Calculated properties

DFT-PBEsol run on Ba3As2P4N8O6 (space group P-1) finished: CBM effective mass = 0.70 m0
SevenNet-0 (machine-learned potential) run on orthorhombic AlZnLa (space group Imm2), +1% biaxial strain in the (001) plane finished: min. optical phonon freq. at Γ (imag. as negative) = 45.48 1/cm
DFT-PBEsol run on tetragonal AuMnHf2 (space group P4/mmm) finished: elastic constant C13 = 145.8 GPa, elastic constant C33 = 209.3 GPa, elastic constant C44 = 50.51 GPa, Poisson's ratio (Voigt–Reuss–Hill average) = 0.368, polycrystalline longitudinal sound velocity = 3.943 km s⁻¹, S-wave velocity of the polycrystalline material = 1.802 km s⁻¹
hybrid DFT (HSE06) run on tetragonal Nb3Ta5 (space group P4/mmm) (remark: doubtful: it includes the strain energy of another functional's geometry) finished: E_f = 0.00 eV/atom
MACE-MPA-0+D3(BJ) (machine-learned potential) run on CoAsO4 (space group C2/m), at 6 GPa finished: min. optical phonon freq. at Γ (imag. as negative) = 196.3 1/cm
hybrid DFT (HSE06) run on monoclinic SnSrN2O8 (space group C2/m) finished: theoretical minimum direct energy gap = 4.689 eV
hybrid DFT (HSE06) run on tetragonal Al3CuP2S2 (space group P-4m2) finished: theoretical minimum direct energy gap = 2.286 eV, hole effective mass (harmonic mean over directions) = 0.622 m0
DFT (r2SCAN) run on orthorhombic PtIr2Zr (space group Cmmm) finished: DOS within ~0.4 eV of E_F = 0.485 states/eV per atom
N12 run on rocksalt lead telluride (space group Fm-3m) finished: average volume per atom = 34.1 A^3/atom [lab value: volume 33.90 Å³/atom (diffraction)]
DFT (r2SCAN) run on tetragonal Mg3Ir2Fe (space group P4/mmm) (remark: not the ground state) finished: DOS within ~0.2 eV of E_F = 0.357 states/eV per atom, spin polarization near the Fermi level = -21.95 %, maximum local spin moment = 3.155 μ_B
hybrid DFT (HSE06) run on PtIn4 (space group Pm-3m) finished: DOS within ~0.2 eV of E_F = 0.457 states/eV per atom
DFT-PBEsol run on monoclinic PbMgP2O8 (space group C2/m) finished: bulk elastic modulus = 75 GPa
DFT-PBEsol run on trigonal TaHfN (space group P3m1), on the lattice of HfZrN finished: theoretical bandgap = 0.00 eV
DFT-PBEsol run on tetragonal Hf2Ge2SeS (space group P4mm) finished: theoretical bandgap = 0.00 eV
DFT-PBEsol run on Mo2VSi3 (space group Amm2) finished: average volume per atom = 13.6 A^3/atom
DFT (r2SCAN) run on tetragonal MgBr2 (magnesium bromide) (space group I-42d) finished: average volume per atom = 33.6 A^3/atom